Simulation summary

r2SCAN predicts that Li7BiSe2 (C2/m) has a V/N of 18.5 Å³ per atom.
optB86b-vdW predicts that HfTe2 (P63mc) has a V/N of 30.4 Å³ per atom.
PBEsol predicts that LiZn4AlSi6S6 (Cmc21) has a V/N of 19.6 Å³ per atom.
PBEsol gives α-hafnium tungstate a V/N of 17.5 Å³ per atom.
r2SCAN predicts that La2CoOsAl4 (P21/m) has a V/N of 19.9 Å³ per atom.
r2SCAN predicts that Co2VIn (Fm-3m) has a V/N of 13.3 Å³ per atom.
r2SCAN predicts that Cu2AgZn3 (Immm) has a V/N of 13.5 Å³ per atom.
Experimentally, VMoO5 (P4/n) has a volume of 13.30 Å³/atom (diffraction). r2SCAN predicts that vanadyl molybdate (Pnma) has a V/N of 13.2 Å³ per atom.
r2SCAN predicts that BaGeC2 (Cmcm) has a V/N of 20.9 Å³ per atom.
r2SCAN gives ScNi3Cu2 (P63mc) a V/N of 12.5 Å³ per atom.
r2SCAN predicts that Rb2CaHgF6 (P-3m1) has a V/N of 18.8 Å³ per atom.
r2SCAN predicts that ScW3N6 (P63/mcm) has a V/N of 11.9 Å³ per atom.
r2SCAN gives CuBe7Zn4 (R-3m) a V/N of 10.1 Å³ per atom.
r2SCANh predicts that LiCu15B16OSe31 (P1) has a V/N of 16.7 Å³ per atom.
In the lab, GeO2 (P3221) shows a volume of 13.54 Å³/atom (298 K, diffraction). HSE06 predicts that α-quartz GeO2 (P3221) has a V/N of 14.1 Å³ per atom.
r2SCAN+rVV10 gives Ru2PoTe3 (R-3) a V/N of 22.7 Å³ per atom.
r2SCAN gives Zn4Be3Si3O12 (P-43n) a V/N of 11.0 Å³ per atom.
r2SCAN predicts that YIrS3 (Cmcm) has a V/N of 18.0 Å³ per atom.
r2SCAN gives Lu5Pd4Zr10N20 (C2/m) a V/N of 13.9 Å³ per atom.
r2SCAN predicts that Y5Ir13 (P-6m2) has a V/N of 17.6 Å³ per atom.
r2SCAN gives Cd3BeO4 (Pmn21) a V/N of 13.2 Å³ per atom.
HSE06 gives rhombohedral BiAlO3 (R3c) a V/N of 11.1 Å³ per atom.
r2SCAN gives Ti2Os4SnSi (P4/mmm) a V/N of 14.5 Å³ per atom.
r2SCAN gives MoCoIr2 (Cmcm) a V/N of 13.6 Å³ per atom.
r2SCAN gives Ir3Si7 (Im-3m) a V/N of 14.8 Å³ per atom.
r2SCAN predicts that Y2AlC (P63/mmc) has a V/N of 22.1 Å³ per atom.
r2SCAN predicts that ScMgCu4 (F-43m) has a V/N of 14.3 Å³ per atom.
HSE06+D3 predicts that Cs6Mg5As4S2 (Ibam) has a V/N of 29.9 Å³ per atom.
r2SCAN gives TiNb3Re2B4 (Amm2) a V/N of 11.8 Å³ per atom.
r2SCAN gives Fe3Pd8 (C2/m) a V/N of 14.3 Å³ per atom.
r2SCAN gives In2Cr2Ti4N5 (P-3m1) a V/N of 11.8 Å³ per atom.
r2SCAN gives Ba3PON3 (P213) a V/N of 18.2 Å³ per atom.